Calculated properties

Task: estimate the MACE-MPA-0 (machine-learned potential) result for LaPd3Si (P4mm, #99).
Answer: second-order elastic constant C44 36.75 GPa, Poisson's ratio from the Hill-averaged bulk and shear moduli 0.365, longitudinal acoustic velocity (polycrystalline average) 4.163 km s⁻¹, transverse sound velocity v_t of the polycrystalline aggregate 1.919 km s⁻¹ and Debye temperature derived from elastic moduli 241.2 K

Q: What does r²SCAN give for Pb5HgSe6 (C2/m)?
A: The formation energy is -0.57 eV per atom.

Task: estimate the optB88-vdW result for Rh2PdGa (I4/mmm, #139).
Answer: DOS within ~0.2 eV of E_F 1.287 states/eV per atom and ⟨v_F⟩ 2.296 10⁵ m/s

Q: What does GGA-PBEsol give for TlInBi2S4 (R-3m, #166) (2 + 2 superlattice)?
A: The formation energy is -0.41 eV per atom.

Task: estimate the GGA-PBEsol result for Zn5Tl2S8 (I-4m2, #119) (on the lattice of Zn5In2S8).
Answer: calculated band-gap energy 0.75 eV

Task: estimate the r²SCAN result for InGa3PSb3 (P3m1, #156).
Answer: cell volume per atom 28.2 A^3/atom

Task: estimate the HSE result for YMoPb (P4/nmm, #129).
Answer: formation energy -0.03 eV per atom

Q: What does r²SCAN give for Ga3AlAs2Sb2 (Pmm2, #25)?
A: The cell volume per atom is 25.8 A^3/atom.

When HfS2 (1T, P-3m1) at ambient pressure is measured, the highest zone-centre phonon is 340.2 cm⁻¹ (300 K, Raman scattering).
Q: What does HSE06+D3 give for 1T-HfS2 (P-3m1) (at 8 GPa) (remark: without LO-TO splitting)?
A: The maximum zone-center phonon frequency (no LO-TO splitting) is 376 cm^-1.

Task: estimate the PET-MAD-S 1.6 (machine-learned potential) result for Co3Si (P6_3/mmc, #194) (+2.4% uniaxial strain along [0001], other dimensions held) (remark: without LO-TO splitting).
Answer: maximum zone-center phonon frequency (no LO-TO splitting) 349 cm^-1

Q: What does PET-MAD-S 1.6+D3(BJ) (machine-learned potential) give for 2H-chromium disulfide (P6_3/mmc, #194) (remark: without LO-TO splitting)?
A: The maximum zone-center phonon frequency (no LO-TO splitting) is 507 cm^-1.

Task: estimate the r²SCAN result for Zr4AlSiN2 (P-6m2, #187).
Answer: phonon contribution to the basal-plane electrical resistivity at 300 K 29.77 μΩ-cm, phonon-limited resistivity along the c axis at 300 K 76.31 μΩ-cm, λ_ep 0.573 and electron mean free path at 300 K 4.593 nm

Task: estimate the SCAN result for Ca2HgGe (I4/mmm, #139).
Answer: cell volume per atom 24.9 A^3/atom

Q: What does HSE06+BSE give for Mg7CdO8 (Cmmm, #65) (on the lattice of Mg7ZnO8)?
A: The n at 589 nm including e–h interaction is 1.851.

Q: What does r²SCAN give for Y2GaSi (Pm)?
A: The DOS within ~0.4 eV of E_F is 0.590 states/eV per atom, the highest zone-center phonon frequency of the computed cell is 299.7 cm^-1 and the mixing enthalpy with respect to Cmcm YGa and Cmcm YSi is -23.41 meV/atom.

Q: What does HSE give for Al3BSb3As (Amm2, #38)?
A: The calculated band-gap energy is 0.84 eV.